Computed values

Crystal	Space group	System	Method	Result	measured
C$_{4}$H$_{5}$BrClN$_{3}$	No. 2	+3% biaxial strain in the (001) plane	HSE06+D3	lattice constant a 6.043 Å; lattice constant b 7.536 Å; lattice constant c 8.229 Å; density 1.982 g/cm³; mean distance to the nearest neighbour 1.236 Å; shortest distance from Br to its first shell of neighbours 1.869 Å	-
O	No. 67	-	HSE06+D3	lattice constant a 2.994 Å; lattice constant b 7.988 Å; lattice constant c 4.252 Å; density 2.090 g/cm³; mean distance to the nearest neighbour 1.207 Å	O2 (γ, cubic, Pm-3n): density 1.32 g/cm³ (48 K, X-ray)
C$_{14}$H$_{8}$Hg$_{2}$I$_{4}$S$_{6}$	No. 2	-	HSE06+D3	lattice constant a 8.127 Å; density 3.292 g/cm³; mean distance to the nearest neighbour 1.533 Å; shortest distance from Hg to its first shell of neighbours 2.539 Å; longest distance from Hg to its first shell of neighbours 2.858 Å	a = 7.863, b = 8.193, c = 10.465 Å (single crystal, 100 K, single-crystal X-ray diffraction, on the paper's own axes)
Ga4 Nb3 Ti1	No. 25	-	DFT (r2SCAN)	lattice constant a 3.528 Å; lattice constant b 3.746 Å; lattice constant c 9.917 Å; density 7.669 g/cm³; mean distance to the nearest neighbour 2.542 Å; shortest distance from Nb to its first shell of neighbours 2.628 Å	-